| Formula | Space group | System | Method | Remark | Result | observed |
|---|---|---|---|---|---|---|
| TiZrTe4 | P2/m | (100) biaxial strain, ε∥ = +2.4%, ε⊥ = 0 | r2SCAN+D3(BJ) | without LO-TO splitting | highest-frequency Γ mode without LO–TO splitting 235 cm-1 | - |
| BaSrPdZn | R3m | on the lattice of BaSrPdAl | DFT (PBEsol) | doubtful | mean Fermi speed 3.181 10⁵ m/s | - |
| Zn2Mg2S3Te | Amm2 | at 2 gigapascals | hybrid DFT (HSE06) | - | lowest optical phonon frequency at Γ (imaginary shown as negative) 50.36 cm-1 | - |
| MgTaN2 | I41/amd | - | DFT (r2SCAN) | without LO-TO splitting | highest-frequency Γ mode without LO–TO splitting 593 cm-1 | - |
| Hf2Ge | I4/mcm | - | DFT-LDA | - | formation energy per atom -0.7 eV/atom | - |
| RhSrO6I | P312 | - | DFT (PBEsol) | - | θD from elastic constants 400.4 K | - |
| delafossite copper indium oxide | R-3m | - | DFT (PBEsol) | - | average volume per atom 14 A^3/atom | volume = 13.60 Å³/atom (diffraction) |
| YCuMg5 | P4/mmm | - | vdW-DF-C09 | - | average volume per atom 23 A^3/atom | - |
| VTiCN | R3m | at 7.5 GPa | optB88-vdW | - | average volume per atom 9 A^3/atom | - |
| Zn2HgMgTe3Se | Cm | - | DFT (PBEsol) | doubtful | static relative permittivity 13 | - |
| NbOCl2Br | C2/m | at 2 gigapascals | r2SCAN+D3(BJ) | without LO-TO splitting | highest-frequency Γ mode without LO–TO splitting 417 cm-1 | - |
| thortveitite (scandium disilicate) | C2/m | (001) biaxial strain, ε∥ = +2.4%, ε⊥ = 0 | DFT-LDA | - | calculated minimum direct band gap 4.282 eV | - |
| SnCu3 | P6_3/mmc | (0001) biaxial strain, ε = -1% | DFT (PBEsol) | - | average volume per atom 14 A^3/atom | unstrained SnCu3 (Cmcm): volume = 14.28 Å³/atom (293 K, diffraction) |
| KHI2 | I4/mcm | (001) biaxial strain, ε = +1.5% | DFT (PBEsol) | - | calculated band gap 3.7 eV | - |
| CoZr2 | I4/mcm | - | DFT (PBEsol) | - | lowest optical phonon frequency at Γ (imaginary shown as negative) 72.83 cm-1 | - |
| FePt2Ni | P4/mmm | -0.5% biaxial strain in the (001) plane | HSE03 | - | lowest optical phonon frequency at Γ (imaginary shown as negative) 103.8 cm-1 | - |
| rock salt tin monotelluride | - | (111) biaxial strain, ε∥ = +2%, ε⊥ = 0 | DFT-LDA | - | energy difference ΔE with respect to the unstrained lattice 8.098 meV/atom; mean in-plane stress (negative in compression) 2.037 GPa | - |
| Al2Pd | Fm-3m | (001) biaxial strain, ε∥ = +3.6%, ε⊥ = 0 | DFT (r2SCAN) | without LO-TO splitting | highest-frequency Γ mode without LO–TO splitting 264 cm-1 | - |
| Zn3AuCa | I4mm | - | hybrid DFT (HSE06) | - | formation energy per atom -0.4 eV/atom | - |
| PbSnNi2O6 | R3 | - | optPBE-vdW | - | average volume per atom 12 A^3/atom | - |
| FeRuTiSc | F-43m | - | DFT (PBEsol) | - | θD from elastic constants 439.6 K | - |
| Bi2Pb3S6 | R-3m | - | r2SCAN+rVV10+SOC | - | me* 0.31 m₀ | - |
| BiCd3Br2Cl | Pm | - | DFT (PBEsol) | - | density 4.659 g/cm^3; average nearest-neighbor distance ⟨dNN⟩ 2.627 Å; unit cell dimension a 7.443 Å; unit-cell parameter b 4.778 Å; unit cell dimension c 7.483 Å; β (conventional cell) 96.76 deg | - |
| magnesium boron nitride (Mg3BN3) | P6_3/mmc | +1.5% [1-100] uniaxial strain | DFT (PBEsol) | - | energy difference ΔE with respect to the unstrained lattice 0.915 meV/atom; uniaxial normal stress (compression negative) 1.603 GPa | - |
| Sc2C | R-3m | - | DFT (r2SCAN) | - | unit cell dimension a 3.335 Å; unit cell dimension c 16.55 Å; density 3.184 g/cm^3; average nearest-neighbor distance ⟨dNN⟩ 2.285 Å; average distance from Sc to its 3 nearest neighbors 2.285 Å | a = 3.337, c = 16.346 Å (295 K, powder X-ray diffraction) |
| V2LuLaO8 | I-4m2 | (001) biaxial strain, ε = +1% | hybrid DFT (HSE06) | - | calculated band gap 4.6 eV | - |
| Ag5Y | F-43m | - | DFT (r2SCAN) | - | B0 94 GPa | - |
| LiScPtSi | F-43m | -2% biaxial strain in the (001) plane | DFT (PBEsol) | - | average volume per atom 14 A^3/atom | - |
| Al2CuAgTe4 | I-42m | - | hybrid DFT (HSE06) | - | calculated minimum direct band gap 1.472 eV | - |
| cubic zinc peroxide | - | (001) biaxial strain, ε = +3% | AM05 | - | lowest optical phonon frequency at Γ (imaginary shown as negative) 108.0 cm-1 | - |
| 4H-silicon carbide | - | - | HSE12 | - | calculated minimum direct band gap 4.744 eV | SiC (3C, F-43m): smallest direct gap = 6.0 eV (298 K) |
| C15 Cr2Nb | Fd-3m | +1.6% [001] uniaxial strain | DFT (r2SCAN) | without LO-TO splitting | highest-frequency Γ mode without LO–TO splitting 405 cm-1 | - |